- ordered Ge<sub>0.75</sub>Si<sub>0.25</sub>O<sub>2</sub> in Cmmm: LDA volume per atom 9 Å3/atom
- Ca<sub>3</sub>PI<sub>3</sub> in Pmm2: WC volume per atom 39 Å3/atom; vs experiment: Ca3PI3 (I4132): volume = 33.35 Å³/atom (diffraction)
- Hf<sub>2</sub>N<sub>2</sub>S in I4/mmm: PBEsol volume per atom 20 Å3/atom
- SrTe<sub>3</sub> in P4/mbm: r2SCAN (remark: doubtful: the cell's symmetry or starting geometry may have kept it from a lower structure) volume per atom 33 Å3/atom